SnPtF₆ [C2/m]; r2SCAN+rVV10; minimum tin–fluorine bond distance d_min 1.89 Å; minimum platinum–fluorine bond distance d_min 1.99 Å
D023 Al₃Zr [I4/mmm]; DFT-r2SCAN; elastic tensor component C11 223 GPa; elastic tensor component C12 69.6 GPa; elastic tensor component C13 47.7 GPa; elastic tensor component C33 219 GPa; elastic tensor component C44 91.1 GPa; elastic tensor component C66 110 GPa; vs experimental value: C11 208.8 GPa (295 K), C12 70.5 GPa (295 K), C13 49.1 GPa (295 K), C33 208.3 GPa (295 K), C44 87.2 GPa (295 K), C66 102.2 GPa (295 K)
SnInNi₂O₆ [R3], 119Sn Mössbauer spectrum; DFT-r2SCAN; tin isomer shift referenced to SnO₂ or CaSnO₃ 0.30 mm/s; tin quadrupole splitting Δ -0.40 mm/s; electric field gradient V_zz at Sn 4.80 ×10²¹ V/m²; η of the EFG at Sn 0.00
In₆NiSr [P4/mmm]; DFT-r2SCAN; bulk elastic modulus 55 GPa
K2CaNpTe4 [P2/m]; r2SCAN+rVV10; mean energy of the filled tellurium 5s states measured from the valence band edge -9.72 eV; Te 5p orbital occupancy per atom 4.9; mean energy of the filled tellurium 5p states measured from the valence band edge -1.27 eV
Ti3TaMn2 [P4/mmm]; DFT-r2SCAN; absolute value of the nuclear quadrupole coupling constant of manganese 11.0 MHz; highest nuclear quadrupole resonance frequency of manganese 3.30 MHz
Ni₂CaO₄ [P1̄]; DFT-HSE06; theoretical lowest direct bandgap 2.70 eV
OsRu₂Ba₃O₉ [R3̄m]; DFT-r2SCAN; Ba 5p orbital occupancy per atom 5.9; mean energy of the filled barium 5p states measured from the Fermi level -12.90 eV; Ru 4d orbital occupancy per atom 6.1; mean energy of the filled ruthenium 4d states measured from the Fermi level -3.77 eV; Os 5d orbital occupancy per atom 5.4; mean energy of the filled osmium 5d states measured from the Fermi level -5.42 eV